According to BEEF-vdW, Na3LiTe2 [P-4m2] (remark: doubtful: the result may have an error that comes from the set-up or the analysis; without LO-TO splitting) has a highest Γ-point phonon frequency of 397 cm^-1. At the vdW-DF-C09 level, InAgSTe [Cc] shows an enthalpy of formation of -0.31 eV per atom. At the r2SCAN+D3(BJ) level, Sr3SSe2 [P-3m1] (at a pressure of 0.5 GPa) shows a cell volume per atom of 28.9 Å3/atom. According to PBEsol+DMFT, RuSrBa2S6 [R-3] (remark: not the ground state) has a highest long-lived on-site d-electron moment in the paramagnetic (PM) phase of 1.362 μ_B and a largest instantaneous d-shell magnetic moment of 1.986 μ_B. At the r²SCAN level, MgGaAlSeSTe2 [P1] (+1.5% biaxial strain in the (010) plane, other dimensions held) shows a mean nearest-neighbor separation of 2.440 angstrom and a maximum first-shell Ga–neighbour separation r_max of 2.629 angstrom. According to GGA-PBEsol, Na2AgTlBr2Cl4 [P1] has a cell volume per atom of 26.1 Å3/atom. According to HSE, Sr3BaS4 [P4/mmm] has a unit cell dimension a of 4.346 angstrom, a lattice constant c of 12.26 angstrom, a ρ_calc of 3.788 g/cm3 and a mean nearest-neighbor separation of 3.014 angstrom. According to HISS, Hf2GeN4 [P-3m1] has a theoretical minimum direct band gap of 1.669 eV. According to SevenNet-l3i5 (machine-learned potential), BiIn2Au2Sb [R3m] has a bulk modulus B_0 of 68 GPa. At the GFN1-xTB (tight binding) level, germanium [P42/mnm] shows a cell volume per atom of 27.2 Å3/atom. Experimentally, Ge (Fd-3m) has a volume of 22.63 Å³/atom (diffraction). According to GGA-PBEsol, Li2Cs2SSe [P4mm] has a cell volume per atom of 26.3 Å3/atom. At the rVV10 level, NbGeSe [P4/nmm] (remark: doubtful: the cells may differ in a second way, such as a distortion that only some of them made, so their differences needn't come from the stated change) shows a cell volume per atom of 18.7 Å3/atom.